Calculated properties

When M'-dysprosium tantalate (-3% strain along [010], no Poisson relaxation) is calculated with CHGNet 0.3.0 (machine-learned potential) (remark: not the ground state), the energy relative to the unstrained cell is 5.288 meV/atom and the uniaxial stress, positive in tension is -4.855 GPa.

When K$_{2}$PdC$_{2}$ (P$\bar{3}$m1, no. 164) is calculated with LDA (remark: without LO-TO splitting), the highest zone-center phonon frequency is 1864 cm-1. When it is measured, the highest zone-centre phonon is 1850 cm⁻¹ (powder, Raman).

When MoCo (R$\bar{3}$m, no. 166) ((0001) in-plane biaxial strain of +0.75%) is calculated with GGA-PBE, the volume is 13.5 Å³/atom.

We ran GGA-PBEsol on Ba$_{2}$TiSnO$_{6}$ (P4/mmm, no. 123) (ε_[100] = -0.75%, uniaxial) and found that its volume is 13.3 Å³/atom.

We ran GGA-PBEsol on MoCrO$_{6}$ (Amm2, no. 38) and found that its volume is 13.7 Å³/atom.

We ran GGA-PBE on FeCuGaAl (P4mm, no. 99) (8 GPa) and found that its computed band gap is 0.00 eV.

We ran PBE+rVV10L on 4H-germanium ((0001) in-plane biaxial strain of +2.25%) (remark: doubtful) and found that its energy relative to the unstrained cell is 10.23 meV/atom.

When MnFe$_{2}$PtNi$_{8}$ (Pmmm, no. 47) is calculated with LDA, the formation energy is -0.06 eV/atom.

We ran revPBE on ordered Si$_{0.5}$Ge$_{0.5}$ (P6$_{3}$/mmc, no. 194) and found that its density of states within about 0.2 eV of the Fermi level is 0.370 states/eV per atom.

We ran r2SCAN+rVV10 on WReTe4 (P-6m2) and found that its volume is 26.2 Å³/atom.

We ran GGA-PBEsol on Ba3Au2 (R-3) (at 2 GPa) and found that its volume is 33.4 Å³/atom.

We ran GGA-PBEsol on B1 strontia (2 GPa) and found that its volume is 16.6 Å³/atom. As measured, SrO (Fm-3m) at ambient pressure has a volume of 17.18 Å³/atom (diffraction).

When ordered InTe0.25Se0.25S0.5 (P3m1) is calculated with PBE+D3(BJ), the lattice constant a is 4.031 Å, the lattice constant c is 16.50 Å, the density is 5.220 g/cm³ and the mean distance to the nearest neighbour is 2.649 Å.

When Al$_{6}$PAs$_{2}$Sb$_{3}$ (P3m1, no. 156) ((0001) in-plane biaxial strain of +2.25%) is calculated with r²SCAN, the hole mass (harmonic mean over directions) is 0.280 m_e, the energy relative to the unstrained cell is 11.12 meV/atom and the mean in-plane stress, positive in tension is 2.984 GPa.

We ran HSE06 on GaBP2 (P-4m2) and found that its computed smallest direct gap is 1.415 eV.

When ordered Cd$_{0.2}$Hg$_{0.8}$Te (I$\bar{4}$m2, no. 119) is calculated with SevenNet-0+D3(BJ) (machine-learned potential), the lowest optical phonon at the zone centre (negative if imaginary) is 10.52 cm⁻¹.